Compound  Symmetry  Functional  Volume [Å³ per atom]  expt.
Sr2Cu  C2/m  SevenNet-l3i5 (machine-learned potential)  39.0  -
Zr2Sn3Se10  C2/m  r²SCAN+D3(BJ)  26.1  -
SrBi2O4  R-3m  rVV10  19.8  -
Mg4Ag2Au4InHg  P2/m  HSE  18.5  -
CeCoC2  Cc  r²SCAN  12.5  -
A15 niobium-germanium  -  GGA-PBEsol  16.6  volume = 17.25 Å³/atom (diffraction)
delta-Pd2Al3  P-3m1  r²SCAN+D3(BJ)  15.7  -
CrPd2O6  C2/m  r²SCAN+rVV10  11.1  -
CsTlF2  C2/m  HSE  26.4  -
NaLi2Ca6N3Se3  C2/m  r²SCAN  19.1  -
LaB4C4  P-6m2  MS2  12.9  -
β-TaNO  -  HSE  10.6  volume = 10.76 Å³/atom (diffraction)